r²SCAN run on Rh3Ni3Ru2Al8 [P4mm] finished: cell volume per atom = 12.7 Å³/atom
PBEsol run on Mg4Nb2O9 [P-3c1] finished: cell volume per atom = 10.8 Å³/atom [lab value: volume = 10.79 Å³/atom (diffraction)]
r²SCAN run on Ga6AlAsSb6 [R3m], +1% biaxial strain in the (0001) plane finished: cell volume per atom = 28.5 Å³/atom
HSE06 run on Cu3Pt2Ni [P3m1] finished: cell volume per atom = 13.3 Å³/atom
MACE-MPA-0 (machine-learned potential) run on RbKMoCl4Br2 [C2], -1.2% uniaxial strain along [001] finished: cell volume per atom = 31.6 Å³/atom
r²SCAN+SOC run on Zr2InN [P63/mmc], +1% uniaxial strain along [0001] finished: cell volume per atom = 17.5 Å³/atom
vdW-DF3-opt2 run on K2CdTiO4 [I-4] finished: cell volume per atom = 17.3 Å³/atom
HSE06 run on MoFeGa [Imm2], spins parallel (remark: doubtful: it relaxed to a cell whose proportions differ from the given one's by over 8%) finished: cell volume per atom = 14.2 Å³/atom
PBEsol run on HgCu5 [P4/mmm] finished: cell volume per atom = 12.8 Å³/atom
r²SCAN+D3(BJ) run on W3TiSe8 [P-6m2] finished: cell volume per atom = 20.9 Å³/atom
rev-vdW-DF2 run on V4SeTe7 [P3m1] finished: cell volume per atom = 24.5 Å³/atom
PBEsol run on URe2 [P63/mmc], +2% uniaxial strain along [0001] finished: cell volume per atom = 17.6 Å³/atom [lab value: unstrained URe2 (P63/mmc): volume = 18.24 Å³/atom (diffraction)]
GFN1-xTB (tight binding) run on 75R-SiC [R3m] finished: cell volume per atom = 11.3 Å³/atom [lab value: volume = 10.36 Å³/atom (diffraction)]
rev-vdW-DF2 run on Mg2Ga2S5 [P-3m1], +1% biaxial strain in the (0001) plane finished: cell volume per atom = 20.5 Å³/atom
r²SCAN+rVV10 run on CuSc2AlO5 [P3m1] finished: cell volume per atom = 11.4 Å³/atom
MACE-MPA-0+D3(BJ) (machine-learned potential) run on trigonal Se [P3121], +1.5% uniaxial strain along [11-20] finished: cell volume per atom = 28.8 Å³/atom [lab value: unstrained Se (P3221): volume = 27.10 Å³/atom (diffraction)]
r²SCAN run on Ge2N2O [Cmc21] finished: cell volume per atom = 13.8 Å³/atom [lab value: volume = 13.68 Å³/atom (diffraction)]
WC run on In2SnS [I-42d] finished: cell volume per atom = 31.1 Å³/atom
r²SCAN+D3(BJ) run on HfCuGa2 [Cmcm] finished: cell volume per atom = 15.4 Å³/atom
MS-PBEl run on NbRuCoTi [F-43m] (remark: not the ground state) finished: cell volume per atom = 14.7 Å³/atom
PBEsol run on CrGaBr2F [P4/mmm], spins alternating (001) planes finished: cell volume per atom = 21.3 Å³/atom
LDA run on Li3Sn [Fm-3m] finished: cell volume per atom = 16.5 Å³/atom
PBEsol run on NaYIn2I6 [R3] finished: cell volume per atom = 41.0 Å³/atom
PBEsol run on BaIrIn2 [Cmcm], at 2 GPa finished: cell volume per atom = 24.1 Å³/atom [lab value: BaIrIn2 (Cmcm) at ambient pressure: volume = 25.71 Å³/atom (diffraction)]
HSE06 run on CaZrO3 [R-3c] finished: cell volume per atom = 13.1 Å³/atom [lab value: CaZrO3 (Pm-3m): volume = 12.99 Å³/atom (diffraction)]
r²SCAN run on MgCdZnHgTe4 [Pmm2], -2% uniaxial strain along [010] finished: cell volume per atom = 32.9 Å³/atom
SevenNet-l3i5 (machine-learned potential) run on Zr3O [P-31c] finished: cell volume per atom = 18.1 Å³/atom [lab value: Zr3O (R-3c): volume = 17.83 Å³/atom (diffraction)]
r²SCAN run on Co3Pd [Pmmn] finished: cell volume per atom = 11.9 Å³/atom
PET-MAD-S 1.6 (machine-learned potential) run on LiBGeO4 [I-4], +1% biaxial strain in the (110) plane finished: cell volume per atom = 10.1 Å³/atom [lab value: unstrained LiBGeO4 (I-4): volume = 9.99 Å³/atom (diffraction)]
HSE06 run on CrPt4CoP [P4/mmm] (remark: doubtful) finished: cell volume per atom = 14.7 Å³/atom
PBEsol run on Cr3Ge [Pm-3n], +1% uniaxial strain along [111] finished: cell volume per atom = 11.7 Å³/atom
MACE-MPA-0 (machine-learned potential) run on SnSe [I4/mmm] finished: cell volume per atom = 30.0 Å³/atom [lab value: SnSe (Fm-3m): volume = 27.27 Å³/atom (diffraction)]